Calculated properties

Compound & Space group & Method & Average volume per atom [Å³/atom] & experimental value \\
\hline
Sc6SiBi2 & P-62m & DFT-r2SCAN & 23.1 & - \\
hexagonal Cu$_6$GaSi & P$\bar{6}$m2, #187 & DFT-r2SCAN & 11.9 & - \\
tetragonal Sr$_2$Eu$_2$Bi$_2$O & I4/mmm, #139 & r2SCAN+rVV10 & 30.1 & - \\
tetragonal ordered CaIr$_2$Ga$_{1.5}$Al$_{0.5}$ & P$\bar{4}$m2, #115 & DFT-r2SCAN & 18.1 & - \\
MgMn2(PO4)2 & C2/c & r2SCAN+U & 11.6 & - \\
rhombohedral Li$_4$Sc$_3$TaS$_8$ & R$\bar{3}$m, #166 & DFT-r2SCAN & 17.4 & - \\
BaLaCuO3 & Cmcm & DFT-r2SCAN & 19.0 & - \\
tetragonal CeMgSn$_2$ & I$\bar{4}$2m, #121 & DFT-r2SCAN & 26.7 & - \\
monoclinic Ta$_2$CoAs & P2$_1$/m, #11 & DFT-r2SCAN & 15.2 & - \\
monoclinic Pd$_8$CuAl$_2$ & C2/m, #12 & DFT-r2SCAN & 14.4 & - \\
tetragonal Au$_5$SiSb & P4/mmm, #123 & DFT-r2SCAN & 18.8 & - \\
orthorhombic MgAgAl & Imma, #74 & DFT-r2SCAN & 18.1 & - \\
β-sodium metavanadate & - & DFT-r2SCAN & 13.7 & volume 13.85 Å³/atom (diffraction) \\
Co2F5 & Cc & r2SCAN+U & 11.7 & - \\
PdInTe & F-43m & DFT-r2SCAN & 24.0 & - \\
orthorhombic indium tantalate & Pbcn, #60 & DFT-r2SCAN & 11.9 & InTaO4 (P2/c): volume 11.98 Å³/atom (diffraction) \\
BaCa3Pd & Pm-3m & DFT-r2SCAN & 39.1 & - \\
rhombohedral Ca$_3$Ni$_6$GaB$_2$ & R$\bar{3}$m, #166 & DFT-r2SCAN & 13.7 & - \\
trigonal Hf$_3$IrCu$_2$ & P$\bar{3}$m1, #164 & DFT-r2SCAN & 17.0 & - \\
trigonal ordered ZrPd$_2$Ga$_{0.5}$Al$_{0.5}$ & P$\bar{3}$m1, #164 & DFT-r2SCAN & 17.1 & - \\
triclinic SmMn(SeO$_3$)$_2$Cl & P$\bar{1}$, #2 & r2SCAN+U & 15.9 & volume 15.77 Å³/atom (diffraction) \\
tetragonal Y$_2$TaPt$_9$ & P4/mmm, #123 & DFT-r2SCAN & 16.6 & - \\
tetragonal Ra$_3$CaF$_8$ & I4/mmm, #139 & DFT-r2SCAN & 19.4 & - \\
orthorhombic Au$_4$Sn$_3$Bi & Cmmm, #65 & DFT-r2SCAN & 23.6 & - \\